First-principles data

Compound & Symmetry & Case & Method & Remark & Volume [Å³ per atom] & experiment \\
\hline
Sc$_{6}$Se$_{4}$Te & C2/m & - & HSE06 & - & 21.8 & - \\
CoInNi$_{2}$Sb & P$\bar{6}$m2 & +1.5% strain applied along the [1$\bar{1}$00] axis & PBEsol & - & 15.1 & - \\
ε-InSe & - & - & PET-MAD-S 1.6+D3(BJ) (machine-learned potential) & - & 29.3 & - \\
Nb$_{2}$PtV & P4$_{2}$/mmc & alternating spin-up and spin-down (001) planes & HSE06 & - & 16.4 & - \\
FePd3Ag & Cmcm & - & EAM (force field) & - & 14.6 & - \\
AlIn$_{5}$P$_{3}$Sb$_{3}$ & Amm2 & +2.4% strain applied along the [010] axis & PBEsol & - & 23.8 & - \\
ordered GeSe$_{0.25}$S$_{0.75}$ & P1 & - & r²SCAN+rVV10 & - & 24.3 & - \\
MoO$_{6}$V$_{2}$ & P$\bar{3}$1m & biaxial ε$_{∥}$ = +1.2%, (0001) plane & r2SCAN & - & 10.2 & - \\
CoMn$_{4}$Ni$_{4}$Pt & P4/m & biaxial ε$_{∥}$ = +1%, (001) plane & CHGNet 0.3.0 (machine-learned potential) & not the ground state & 12.3 & - \\
BaSiP2O8 & C2/m & - & HSE06 & - & 12.6 & - \\
CdGeIn$_{2}$Sb$_{4}$ & I$\bar{4}$2m & - & MACE-MPA-0 (machine-learned potential) & - & 34.4 & - \\
SiO2 & P1 & -1% uniaxial strain along [100] & PET-OMat-S+D3(BJ) (machine-learned potential) & - & 17.1 & unstrained SiO2 (P1): volume = 14.74 Å³/atom (diffraction) \\
CaO$_{7}$Ti$_{2}$Zr & C2 & - & rigid-ion Morse (force field) & doubtful: it relaxed to a cell whose proportions differ from the given one's by over 8% & 14.4 & - \\
CIn$_{2}$Mo$_{2}$ & P6$_{3}$/mmc & biaxial ε$_{∥}$ = -1%, (0001) plane & BEEF-vdW & - & 16.8 & - \\
AcCoO$_{6}$Ru & P$\bar{3}$1c & - & PET-OMat-S (machine-learned potential) & - & 13.4 & - \\
B$_{6}$MgV$_{2}$ & P6/mmm & - & PET-OMat-S (machine-learned potential) & - & 8.3 & - \\
NbSi & Cmmm & - & r2SCAN & - & 15.7 & - \\
CaCuO$_{2}$ & P4/mmm & - & LDA & - & 11.1 & - \\
Co$_{5}$Ni$_{2}$RhRu$_{2}$ & R$\bar{3}$m & - & PBEsol & - & 11.5 & - \\
CoFe$_{5}$MnPt & Amm2 & - & PBEsol & - & 11.8 & - \\
AlTi$_{3}$ & P6$_{3}$/mmc & biaxial ε$_{∥}$ = +0.5%, (11$\bar{2}$0) plane & N12 & - & 16.3 & unstrained AlTi3 (P63/mmc): volume = 16.72 Å³/atom (300 K, diffraction) \\
Ag$_{2}$Cu$_{5}$ & C2/c & - & SevenNet-l3i5 (machine-learned potential) & - & 13.6 & - \\
AlCu$_{2}$Se$_{4}$Tl & Fmm2 & - & PBEsol & - & 23.2 & - \\
ordered ZnS$_{0.5}$Se$_{0.25}$Te$_{0.25}$ & P3m1 & +2% strain applied along the [0001] axis & PBEsol & - & 22.2 & - \\
InS$_{2}$Sb & C2/m & - & PBEsol & - & 25.9 & - \\
O$_{8}$Sb$_{2}$Sr$_{3}$ & R$\bar{3}$m & - & r2SCAN & - & 15.8 & - \\
MoNi7 & P-6m2 & - & HSE06 & - & 11.0 & - \\
AlNi$_{4}$Zr$_{5}$ & P4/m & -1.6% strain applied along the [110] axis & MACE-MPA-0 (machine-learned potential) & - & 17.1 & - \\
TaAu5 & P4/mmm & +0.75% uniaxial strain along [100] & OFR2 & - & 17.2 & - \\
FeMn$_{3}$Ni$_{4}$ & I4/mmm & - & PBEsol & - & 11.6 & - \\
LuTaO4 & Cmc21 & - & optPBE-vdW & - & 13.4 & LuTaO4 (P2/c): volume = 11.92 Å³/atom (diffraction) \\
Ag$_{2}$CaS$_{2}$ & P$\bar{3}$m1 & - & HSE06 & - & 20.9 & - \\